DFT results

Compound & Symmetry & Case & Theory & Remark & Result & measured \\
\hline
V2O5 & C2/m & Cl substituting for O (3-fold site), 1 in 20 & r2SCAN & - & calculated largest energy gap near the Fermi level 1.764 eV; calculated gap between the highest occupied and lowest unoccupied levels 0.311 eV & undoped V2O5 (Pmmn): band gap = 2.3 eV \\
monoclinic Cd$_{3}$Zn$_{3}$S$_{2}$Se$_{4}$ & Pm & Cl atom occupying a S lattice site (next to 2 Cd and 2 Zn), 1 in 4 & PET-MAD-S 1.6 (machine-learned potential) & - & ΔE$_{sub}$ 0.39 eV & - \\
trigonal Ga$_{4}$PAs$_{3}$ & P3m1 & neutral As vacancy (site 1 of 6), 48-atom cell & r2SCAN & doubtful & calculated largest energy gap near the Fermi level 0.341 eV & Ga4PAs3 (alloy, F-43m): band gap = 1.72 eV (film, photoluminescence) \\
tetragonal lanthanum cobalt copper carbide (La$_{2}$CoCuC) & P4/mmm & Pt atom occupying a Cu lattice site, 1 in 6 & PBEsol & - & density of states within about 0.4 eV of the Fermi energy 0.599 states/eV per atom & - \\
orthorhombic intermetallic Ni$_{3}$Al$_{2}$(100) surface & Fdd2 & 8.4 Å film & EAM (force field) & - & surface energy per unit area 1.89 J m⁻² & - \\
tetragonal SrSnS$_{2}$F & P4/nmm & neutral S antisite on the Sn site, 40-atom cell, from the pure elements & r2SCAN & doubtful & formation energy 1.79 eV & - \\
Sn5Ge7 & P3m1 & Ga substituting for Ge (site 1 of 7), 1 in 21 & LDA & doubtful: it includes the strain energy of another functional's geometry & ΔE$_{sub}$ 0.01 eV & - \\
Ca5Mg & P4/mmm & neutral Ca vacancy (site 3 of 3), 24-atom cell, Ca-rich & SevenNet-0 (machine-learned potential) & - & formation energy 0.55 eV & - \\
Cd4HgTe5 & I-4m2 & (100) surface, 4.6 Å film & rev-vdW-DF2 & doubtful: it includes the strain energy of another functional's geometry & surface energy per unit area 0.26 J m⁻² & - \\
monoclinic manganese titanium vanadium sulfide (MnTiVS$_{4}$) & Cm & - & PET-OMat-S (machine-learned potential) & - & wavenumber of the lowest-lying optical phonon at the Brillouin zone centre (negative if imaginary) 112.1 cm^-1 & - \\
rhombohedral intermetallic Sc$_{3}$Pd$_{4}$Ag & R-3m & Cu atom occupying a Pd lattice site (next to 3 Ag, 6 Pd and 5 Sc), 1 in 16 & r2SCAN & - & density of states within about 0.4 eV of the Fermi energy 0.562 states/eV per atom & - \\
triclinic hafnium telluride (Hf$_{3}$Te) & P1 & P atom occupying a Te lattice site, 1 in 8 & GAM & - & density of states within about 0.4 eV of the Fermi energy 0.659 states/eV per atom & - \\
alpha-CuGaO$_{2}$ & - & Bi atom occupying a Ga lattice site, 25% Bi & HSE06 & - & unit-cell parameter a 3.173 angstrom; unit-cell edge length c 17.10 angstrom; average distance from the impurity site to the 6 nearest atoms 2.291 angstrom; volume change per atom 13.17 % & - \\
cubic intermetallic MgIr$_{2}$In & Fm-3m & neutral Mg antisite on the In site, 32-atom cell, from the pure elements & PET-OMat-S (machine-learned potential) & - & formation energy -0.08 eV & - \\
tetragonal intermetallic Fe$_{4}$Pt$_{4}$Ni$_{5}$ & I4/m & - & PET-OMat-S (machine-learned potential) & - & isotropic shear modulus μ (Hill approximation) 70.61 GPa; VRH Young's modulus 188.6 GPa; stiffness matrix element C11 265.3 GPa; stiffness matrix element C12 152.2 GPa; stiffness matrix element C13 162.6 GPa; stiffness matrix element C33 235.9 GPa & - \\
NiPtBi2O8 & P2/m & Zr substituting for Bi, 1 in 4 & HSEsol & - & net magnetic moment of the simulation cell (spin only) 2.948 μ_B; maximum local spin moment 1.443 μ_B & - \\
Al3P2As & Pm & neutral As vacancy (site 1 of 2), 48-atom cell, from the pure elements & r2SCAN & - & formation energy 4.39 eV & - \\
monoclinic ZnSnPBi & Cc & - & PET-MAD-S 1.6 (machine-learned potential) & - & average volume per atom 27.9 A^3/atom & - \\
monoclinic magnesium carbide (MgC$_{2}$) & C2/m & - & r2SCAN & - & m$_{e}$* 0.46 m_e & - \\
Bf-TiB & - & - & HSEsol & - & density of states within about 0.2 eV of the Fermi energy 0.350 states/eV per atom; mean Fermi velocity ⟨v$_{F}$⟩ 5.525 10⁵ m/s & - \\
tetragonal Sc$_{2}$Ti$_{2}$CBi$_{2}$ & I4/mmm & - & PET-MAD-S 1.6 (machine-learned potential) & - & wavenumber of the lowest-lying optical phonon at the Brillouin zone centre (negative if imaginary) 58.46 cm^-1 & - \\
V2PdCu & P4/mmm & - & r2SCAN & - & unit-cell parameter a 3.634 angstrom; unit-cell edge length c 3.966 angstrom & - \\
In2 S1 Se1 Te1 & - & V$_\text{In}^{×}$ defect (5-fold site) in a sheet, 35-atom host supercell & HSE06 & - & calculated largest energy gap near the Fermi level 0.868 eV; calculated gap between the highest occupied and lowest unoccupied levels 0.000 eV & - \\
orthorhombic Ca$_{2}$PF(100) surface & Pmmn & 9.6 Å film & MGGAC & doubtful & WF 3.52 eV & - \\